silver sulfobromide (No. 146)
functional: HSE06@PBE
theoretical widest gap near the Fermi level: 1.484 eV
theoretical gap between filled and empty levels: 1.484 eV
experiment: Ag3SBr (cubic anti-perovskite, Pm-3m): band gap 0.97 eV (film, photothermal deflection spectroscopy)

MnP-type NiSi (Pnma), (001) surface, 5.6 Å film
functional: DFT (PBEsol)
remark: doubtful: it includes the strain energy of another functional's geometry
surface energy: 2.11 J/m2

CuPt-ordered In2SbAs, (11-20) face, slab thickness = 4.5 Å
functional: DFT (PBE)
surface energy: 0.30 J/m2

HfTiCo3GeSi3 (Pm)
functional: MACE-MPA-0 (machine-learned potential)
remark: doubtful: it relaxed to a cell whose proportions differ from the given one's by over 8%
transverse speed of sound in a polycrystal: 2.470 km/s
elastic Debye temperature: 347.0 K

lithium bismuthate (No. 148)
functional: DFT (PBE)
highest zone-centre vibration of the computed cell: 520.3 cm⁻¹

Ga5InN6 (No. 156), neutral N monovacancy (V_N) (site 5 of 6), 48-atom supercell, referenced to the pure elements
functional: DFT (r2SCAN)
formation energy: 3.77 eV

FeNbSe4 (No. 187)
functional: DFT (PBEsol)
density of states within about 0.4 eV of the Fermi level: 0.608 states/eV per atom
spin polarisation near the Fermi level: -5.14 %
largest spin moment on one atom: 2.044 μB

NiS (P-3m1)
functional: DFT (PBE)
lattice constant a: 3.450 Å
lattice constant c: 5.191 Å

Ga2AlAs3 (No. 44), (100) face, slab thickness = 8.1 Å
functional: PBE+D3(BJ)
ionization potential: 5.03 eV

TiPd2Zn (No. 123), (110) face, slab thickness = 4.6 Å
functional: DFT (PBEsol)
work function: 4.45 eV

In2AlNSb2 (No. 156), neutral Al monovacancy (V_Al), 24 atoms per supercell
functional: DFT (PBEsol)
mean outward shift of the defect site's first shell of neighbours: 0.043 Å
largest shift of a host atom: 0.428 Å

Co2SbAsSe2 (P21)
functional: DFT-LDA
remark: doubtful
electron effective mass: 2.33 m_e

Hf3ZrO8 (No. 25), neutral Hf monovacancy (V_Hf) (site 1 of 2), 24 atoms per supercell
functional: r2SCAN+D3(BJ)-ATM
net spin moment of the cell: 4 μB
largest spin moment on one atom: 0.752 μB

AgPb (Pm-3m)
functional: DFT (PBE)
bulk modulus: 53 GPa

SnGe2Te3 (No. 8), (010) face, slab thickness = 8.6 Å
functional: TPSS
theoretical band gap: 0.72 eV

LaOBiS2 (No. 129), two-dimensional crystal, thickness of 2 layers
functional: PET-OMat-S+D3(BJ) (machine-learned potential)
cleavage energy: 0.65 J/m2

rutile TiO2 (P42/mnm), (100) surface, 9.2 Å film
functional: revPBE
remark: doubtful: it includes the strain energy of another functional's geometry
surface energy: 0.47 J/m2
experiment: TiO2 (rutile, P42/mnm): mean surface energy 2.2 J/m² (anhydrous surface)

Pd2InSb (No. 31), (100) face, slab thickness = 3.9 Å
functional: DFT (PBEsol)
surface energy: 1.01 J/m2

Ga2Al3P4As (No. 160), (11-20) face, slab thickness = 5.9 Å
functional: PET-OMat-S (machine-learned potential)
surface energy: 0.82 J/m2

CuNbO3 (No. 167), substitutional Mo on the Nb site (Mo_Nb), sublattice concentration 1/8
functional: LDA (VWN)
remark: doubtful
net spin moment of the cell: 0.287 μB
largest spin moment on one atom: 0.102 μB

BAlAsBi (No. 160), (11-20) face, slab thickness = 7.9 Å
functional: HSE06@PBE
ionization potential: 4.87 eV

TiSSe, substitutional Te on the S site (Te_S) in a sheet, sublattice concentration 1/12
functional: DFT (PBEsol)
work function: 5.43 eV

Si2Ge5C (P3m1), neutral C-on-Si antisite (next to 4 Ge), 32-atom cell, from the pure elements
functional: PET-MAD-S 1.6 (machine-learned potential)
formation energy: 1.83 eV

AlIn2GaO6 (No. 146)
functional: LAK
remark: doubtful
hole mass (harmonic mean over directions): 1.701 m_e

HfZr3N4 (No. 44), neutral Zr monovacancy (V_Zr) (site 1 of 2), 32-atom supercell, referenced to the pure elements
functional: PET-MAD-S 1.6 (machine-learned potential)
formation energy: 4.47 eV

YSc2In2N5 (No. 166), neutral N monovacancy (V_N) (next to 6 Sc), 30 atoms per supercell
functional: DFT (PBEsol)
mean outward shift of the defect site's first shell of neighbours: 0.114 Å
largest shift of a host atom: 0.120 Å

wurtzite boron monophosphide
functional: HSE06@PBE
theoretical band gap: 1.67 eV
experiment: BP (zinc blende, F-43m): band gap 2.0 eV

HfMoN2 (No. 187)
functional: SevenNet-l3i5 (machine-learned potential)
volume: 11.2 Å³/atom

GaAl2P3 (No. 156), (11-20) face, slab thickness = 5.8 Å
functional: PET-OMat-S (machine-learned potential)
surface energy: 0.89 J/m2

Sn3GeSi2N8 (Imm2), neutral N vacancy (next to 1 Ge, 1 Si and 2 Sn), 28-atom cell
functional: PBE+D3
theoretical widest gap near the Fermi level: 0.432 eV
theoretical gap between filled and empty levels: 0.000 eV

Tl2VCS (No. 187)
functional: DFT (PBEsol)
volume: 19.4 Å³/atom

Mg2GeSiO6 (No. 146), neutral Ge-on-Si antisite (Ge_Si), 40-atom supercell, referenced to the pure elements
functional: DFT (PBEsol)
remark: doubtful
formation energy: 3.09 eV